Calculated properties

zinc-blende ZnS (space group No. 216), under uniaxial strain of -1% in the [110] direction | HSE06@PBE | theoretical band gap: 3.39 eV; vs measured: unstrained ZnS (sphalerite, F-43m): band gap 3.7 eV (0 K)
B1 potassium fluoride, (001) in-plane biaxial strain of -1% | GW (G₀W₀@LDA) | theoretical band gap: 10.25 eV; vs measured: unstrained KF (rocksalt, Fm-3m): band gap 10.7 eV
rock-salt hafnium nitride (space group No. 225), under uniaxial strain of +1% in the [001] direction | r2SCAN | theoretical band gap: 0.00 eV; vs measured: unstrained HfN (Fm-3m): band gap 0 eV (a metal, no gap)
wurtzite germanium carbide (space group No. 186), external pressure of 3 GPa | GFN1-xTB (tight binding) | theoretical band gap: 3.19 eV
tetragonal SrCd$_4$ (space group No. 139) | r2SCAN | theoretical band gap: 0.00 eV
LiBaAs (space group P-6m2), at 1.5 GPa | HSE06@PBE | theoretical band gap: 1.22 eV
wurtzite boron phosphide (space group No. 186), (0001) in-plane biaxial strain of -1% | HSE06 | theoretical band gap: 1.63 eV; vs measured: unstrained BP (F-43m): band gap 2.0 eV (300 K)
ferroselite (iron diselenide) | PBE | theoretical band gap: 0.35 eV; vs measured: band gap 1.0 eV (orthorhombic)
orthorhombic W$_2$IrCu (space group No. 25) | RPBE | theoretical band gap: 0.00 eV
hexagonal boron nitride (space group No. 194) | revPBE+D3(BJ) | theoretical band gap: 1.70 eV; vs measured: BN (phase not stated): band gap 6.0 eV
WZ gallium arsenide | WC | theoretical band gap: 0.37 eV; vs measured: GaAs (cubic (Td)): band gap 1.5 eV (single crystal, direct)
trigonal AuAg$_2$In (space group No. 164) | PBEsol+D3(BJ) | theoretical band gap: 0.00 eV
Ti2ZrC3 (space group I4/mmm) | PBEsol | theoretical band gap: 0.00 eV
V (space group Im-3m), -1% biaxial strain in the (001) plane | r2SCAN | theoretical band gap: 0.00 eV; vs measured: unstrained V (Im-3m): band gap 0 eV (a metal, no gap)
rock-salt strontium sulfide, external pressure of 1 GPa | HSE06@PBE | theoretical band gap: 3.44 eV; vs measured: SrS (Fm-3m) at ambient pressure: band gap 4.32 eV (an indirect gap, at an unstated temperature)
antifluorite potassium selenide | GW (G₀W₀@PBE) | theoretical band gap: 3.82 eV
3C-SiC (space group F-43m), -1.6% uniaxial strain along [110] | GW (G₀W₀@PBE) | theoretical band gap: 2.05 eV; vs measured: unstrained SiC (zincblende, F-43m): band gap 2.42 eV (300 K, indirect)
cubic nickel diselenide (space group No. 205), lattice fixed to that of NiP$_2$ | HSE06 | theoretical band gap: 0.00 eV
cuprite (cuprous oxide), external pressure of 4 GPa | TPSS | theoretical band gap: 0.59 eV; vs measured: Cu2O (cuprite, Pn-3m) at ambient pressure: band gap 2.0 eV
tetragonal AlGaSb$_2$ (space group No. 115) | revPBE | theoretical band gap: 0.52 eV
rock-salt calcium sulfide (space group No. 225), (111) in-plane biaxial strain of -0.8% | PBEsol | theoretical band gap: 2.11 eV; vs measured: unstrained CaS (Fm-3m): band gap 4.41 eV
tetragonal Al$_4$NAs$_3$ (space group No. 121) | HSE06@PBE | theoretical band gap: 1.39 eV
HfSiC2 (space group R3m), +2% uniaxial strain along [0001] | PBEsol | theoretical band gap: 1.14 eV
orthorhombic TaTiAl$_6$ (space group No. 65) | PBEsol | theoretical band gap: 0.00 eV